## TaIrSi (F-43m, No. 216), -1.5% isotropic strain within the (001) plane
BLYP results
calculated minimum direct band gap: 1.211 eV

## Bi₄Se₄I₃Cl (Cm, No. 8)
HSE06+D3(BJ) results
calculated minimum direct band gap: 1.924 eV

## MgCd₂Zn₂Te₅ (I-4m2, No. 119)
mBJ results
calculated minimum direct band gap: 2.218 eV

## SrGeF₆ (strontium hexafluorogermanate) (Fm-3m, No. 225)
DFT (LDA) results
calculated minimum direct band gap: 6.116 eV

## MgCdTe₂ (P-4m2, No. 115), at a pressure of 0.5 GPa
hybrid DFT (HSE06) results
calculated minimum direct band gap: 2.351 eV

## KLiPdCl₆ (P312, No. 149)
hybrid DFT (HSE06) results
calculated minimum direct band gap: 2.758 eV

## Ga₂AlPSb₂ (P3m1, No. 156), under biaxial strain of +2% in the (10-10) plane, other dimensions fixed
HISS results
remark: doubtful
calculated minimum direct band gap: 0.236 eV

## wurtzite GaN (P63mc), +6.75% shear strain between [11-20] and [1-100]
HISS results
calculated minimum direct band gap: 3.820 eV
expt.: unstrained GaN (P63mc): band gap = 3.3 eV (298 K)

## TeSe₂ (C2/m, No. 12), -4.5% isotropic strain within the (100) plane
DFT (LDA) results
calculated minimum direct band gap: 0.624 eV

## Cs₂AgBiBr₆ (cesium silver bismuth bromide) (Fm-3m, No. 225), +0.5% isotropic strain within the (001) plane
DFT (PBEsol) results
calculated minimum direct band gap: 2.217 eV
expt.: Cs2AgBiBr6 (Fm-3m): smallest direct gap = 2.5 eV (film, optical absorption)

## Al₂BP₃ (P3m1, No. 156)
PBE0 results
calculated minimum direct band gap: 2.789 eV

## In₂GaAl₂N₅ (R3m, No. 160)
HISS results
calculated minimum direct band gap: 2.741 eV
hole eff. mass (directional harmonic avg.): 0.598 mₑ